Compound; Symmetry; System; Functional; Remark; Result; measured
In4SnSe8; R3m; +3% uniaxial strain along [1-100]; DFT-r2SCAN; -; average transverse strain -0.968 %; -
Cd2ZnSe3; #156; -; MACE-MPA-0 (machine-learned potential); -; volume per atom 28.0 Å³/atom; -
Na2MgHgF6; #146; ordered R3 structure with 77% unlike-atom pairs; DFT-PBEsol; -; relative energy vs. the R3 ordering with 100% heteroatomic pairs -1.543 meV per atom; -
PdNiInSn; #99; with the lattice vectors of PdNiInBi; DFT-HSE06; -; theoretical bandgap energy 0.00 eV; -
IrTeF; P3m1; -; HSE06+D3; -; theoretical bandgap energy 1.54 eV; -
SrGaSiH; #156; -; DFT-HSE06; -; volume per atom 18.8 Å³/atom; volume = 19.00 Å³/atom (diffraction)
CaPd5AlGa; I4mm; -; PET-OMat-S (machine-learned potential); -; formation energy per atom -0.73 eV/atom; -
AsCl3; #148; under 8 GPa; GW (G₀W₀@PBE); -; theoretical direct gap Eg,dir 4.846 eV; -
C3BrN; #11; under 4 GPa; PBEsol+D3; doubtful; harmonic mean of the directional hole effective masses 1.129 m_e; -
Sc2In2P3F3; #5; -1.5% uniaxial strain parallel to [010]; DFT-HSE06; -; volume per atom 20.5 Å³/atom; -
Ca2CrO3Br; #129; -; rVV10; not the ground state; "harmonic mean of the directional hole effective masses 2.809 m_e; highest spin magnetic moment among all atomic sites 2.681 Bohr magnetons; MAE per atom (> 0 for easy axis) 0.002 meV per atom; K_MCA (> 0 for an easy axis) 0.017 MJ/m³; mL (most magnetic element) -0.029 Bohr magnetons"; -
Cr8Pt; #139; with the lattice vectors of V8Pt; DFT-PBEsol; -; "electronic DOS in a window of about ±0.2 eV centered on the Fermi energy 1.180 states/eV per atom; arithmetic mean of the Voigt and Reuss shear moduli 58.15 GPa; E_VRH 154.9 GPa; elastic stiffness constant C11 241.1 GPa; elastic stiffness constant C12 109.9 GPa; elastic stiffness constant C13 104.3 GPa"; -